Simulation summary

At the optB86b-vdW level, Sr4RuGaO8 in Cmmm (remark: not the ground state) shows a highest spin magnetic moment among all atomic sites of 1.865 Bohr magnetons.
At the DFT-LDA level, Ge substituting for P (site 3 of 4) in In4P2AsSb in Cm (1 in 8) shows a calculated occupied-unoccupied gap of 0.000 eV.
According to PET-OMat-S (machine-learned potential), NbAu2(001) surface in I4/mmm (12.1 Å film) has a surface energy σ of 0.95 J/m^2.
At the DFT (PBEsol) level, Ti2VC2(001) surface in C2/m (11.0 Å film) shows a work function of 3.06 eV.
According to r²SCAN+D3(BJ)-ATM, a neutral Al monovacancy (V(Al)) in AuAlS2 in P42/m (32-atom cell) has a net spin magnetisation per cell of 3 Bohr magnetons and a highest spin magnetic moment among all atomic sites of 0.396 Bohr magnetons.
According to DFT (PBEsol), In5GaN2As4 in Cm has a ΔEf of 0.05 eV per atom.
According to rVV10, Ga2S3 in Cmc21 has a volume of 20.8 Å³/atom. When Ga2S3 (Cc) is measured, the volume is 21.34 Å³/atom (294 K, diffraction).
According to DFT (PBEsol), a neutral Cu monovacancy (V(Cu)) in ZrRhCuSi2 in I-4m2 (25-atom cell) has a DOS within ~0.4 eV of EF of 0.482 states/eV per atom.
According to HLE17, a neutral Zr monovacancy (V(Zr)) in Zr6AgIn in Pm-3 (32-atom cell) has a DOS within ~0.4 eV of EF of 1.207 states/eV per atom.
According to PET-OMat-S (machine-learned potential), substitutional Zr on the Ta site (Zr(Ta)) in TaNb2Ge6 in C222 (1 in 4) has a substitution energy of -0.92 eV.
At the DFT (PBEsol) level, Hf6CN5(100) surface in C2/m (6.8 Å film) shows a work function of 2.27 eV.
At the r2SCAN meta-GGA level, Ti4GeC2S in Amm2 shows a calculated energy band gap of 0.00 eV.
At the DFT-LDA level, LaCo2Ga5(100) surface in Immm (7.9 Å film) shows a work function of 4.53 eV.
At the HSE06 hybrid DFT level, Sr2Sc2O5(001) surface in C2/m (11.1 Å film) shows a calculated energy band gap of 4.59 eV.
According to HSE12, a neutral Ge monovacancy (V(Ge)) (next to 4 Ge, 5 Pd and 1 Zr) in ZrPd3Ge3Si in Pm (32-atom cell) has a DOS within ~0.4 eV of EF of 0.357 states/eV per atom.
At the HSE06 hybrid DFT level, ordered InGa0.5Al0.5S3 in C2/c shows a calculated energy band gap of 2.31 eV.